formula  space group  system  theory  remark  result  measured
monoclinic WTa3C2N2  Cm  -2.4% biaxial strain parallel to (100)  TPSS  -  electronic density of states near the Fermi level (within about 0.2 eV) 0.360 states/eV per atom  -
cubic NiAs2  Fm-3m  under uniaxial strain of +1% in the [110] direction  MACE-MPA-0 (machine-learned potential)  without LO-TO splitting  highest Γ-point phonon frequency 138 1/cm  -
SnGeTe2  Fd-3m  -  DFT (PBEsol)  -  ΔE vs. R-3m order 0.080 meV per atom  -
GaInN2  P3m1  -  DFT (PBEsol)  -  theoretical band gap 0.33 eV  In0.5Ga0.5N (alloy, wurtzite, P63mc): band gap = 1.75 eV (film, 295 K, optical absorption)
In2GaAs3  P63mc  -1% biaxial strain in the (0001) plane  DFT (PBE)  -  relative change in the (0001) interplanar spacing 0.459 %  -
tetragonal AlCuSiSe4  I-4  +1.5% biaxial strain parallel to (001)  DFT (PBE)  without LO-TO splitting  highest Γ-point phonon frequency 390 1/cm  -
ordered HfSe1.5S1.5  -  atomically thin sheet  DFT (PBE)  without LO-TO splitting  highest Γ-point phonon frequency 512 1/cm  -
trigonal WNbS3Se  P3m1  -  DFT-LDA  doubtful: it includes the strain energy of another functional's geometry  heat of formation -1.02 eV/atom  -
monoclinic In2GeSiO7  Cm  -2.25% biaxial strain parallel to (001)  DFT-LDA  -  hole effective mass (harmonic mean over directions) 1.944 m_e  -
CsCl-type CsH  Pm-3m  -  revPBE  -  effective mass of electrons 0.40 m_e  -
InGaAl2O6  R3  -  DFT-LDA  -  hole effective mass (harmonic mean over directions) 1.719 m_e; shear modulus (VRH average) 105.9 GPa; E_Hill 273.6 GPa; C11 400.6 GPa; C12 165.6 GPa  -
Co3PdGeSi3  R3  -  MACE-MPA-0 (machine-learned potential)  -  shear modulus (VRH average) 76.89 GPa; E_Hill 204.3 GPa; C11 300.4 GPa; C12 143.9 GPa; C13 141.1 GPa; C33 333.0 GPa  -
monoclinic ordered Sn0.5Ge1.5SiN4  Pm  -  DFT (PBE)  -  V/N 12.6 Å³/atom  -
trigonal ordered Si0.5Ge0.5  P3m1  -  Tersoff (force field)  -  C44 51.35 GPa  -
Zn5S4Se  I-4m2  +1.2% biaxial strain in the (001) plane  optB88-vdW  -  V/N 21.3 Å³/atom  -
Cu3GeO4  Cm  -  rev-vdW-DF2  -  lattice parameter b 3.907 Å; lattice parameter c 8.906 Å; theoretical density 6.051 g/cm^3; average nearest-neighbor distance ⟨d_NN⟩ 1.935 Å; ∠(a, c) of the conventional cell 107.6 deg; longest Ge bond length in the first coordination shell 2.113 Å  -
tetragonal Ti2LaNaO6  I-42m  +4.5% shear, axes [110] and [001]  SevenNet-0 (machine-learned potential)  -  strain energy 3.001 meV per atom; τ_shear 3.396 GPa  -
orthorhombic ordered Sn0.5Si0.5O2  Cmmm  -1.5% biaxial strain parallel to (001)  revTPSS  -  min. optical phonon freq. at Γ (imag. as negative) 117.9 1/cm  -
rhombohedral WLiO2  R-3m  -  WC  -  electronic density of states near the Fermi level (within about 0.2 eV) 0.213 states/eV per atom; average band velocity magnitude at E_F 7.503 10⁵ m/s  -
trigonal Zn2CdMg3O6  P3m1  pressure: 7.5 GPa  DFT (PBEsol)  -  cell parameter a 3.000 Å; lattice parameter c 14.83 Å; theoretical density 5.920 g/cm^3; average nearest-neighbor distance ⟨d_NN⟩ 2.105 Å; smallest first-neighbour distance of cadmium 2.287 Å; longest Cd bond length in the first coordination shell 2.291 Å  -
Nb3V2N5  C2/m  -  PET-OMat-S (machine-learned potential)  not the ground state  heat of formation -0.95 eV/atom  -
greenockite (CdS)  -  -  HSE06 hybrid DFT  -  theoretical band gap 2.14 eV  band gap = 2.4 eV (bulk)
ZnSeO4  F-43m  -  r2SCAN meta-GGA  -  theoretical band gap 0.00 eV  -
tetragonal CdHf2  I4/mmm  -  DFT (PBEsol)  -  min. optical phonon freq. at Γ (imag. as negative) 96.52 1/cm  -
tetragonal In3Co  P42/mnm  +1.5% biaxial strain parallel to (001)  DFT (PBEsol)  -  electronic density of states near the Fermi level (within about 0.4 eV) 0.445 states/eV per atom; strain energy 4.202 meV per atom; average in-plane stress (tensile positive) 2.148 GPa  -
BiPSe4  Cmcm  -  PBE+D3(BJ)  -  theoretical smallest direct gap 0.328 eV  -
ordered Ge0.5Sn0.5SSe  -  atomically thin sheet  HSE06 hybrid DFT  -  E_vac − E_VBM 6.53 eV  -
ZrPtS4  P2/m  -  PBE+D3(BJ)  -  smallest first-neighbour distance of sulfur 2.422 Å; longest S bond length in the first coordination shell 2.555 Å  -
ZrTiO4  Cmmm  +1.5% uniaxial strain along [010]  DFT (PBEsol)  -  V/N 11.7 Å³/atom  -
Mg3SiGe2N6  P31m  P31m order with 67% unlike pairs  PET-OMat-S (machine-learned potential)  -  V/N 11.9 Å³/atom  -
trigonal ordered In0.125Ga0.875Se  P3m1  +3.6% shear, axes [1-100] and [0001]  HSE06@PBE  -  theoretical band gap 1.51 eV  -
trigonal ordered Mg0.5Zn0.5O  P3m1  +1.6% biaxial strain parallel to (0001)  PET-MAD-S 1.6 (machine-learned potential)  -  strain energy 3.642 meV per atom; average in-plane stress (tensile positive) 2.988 GPa  -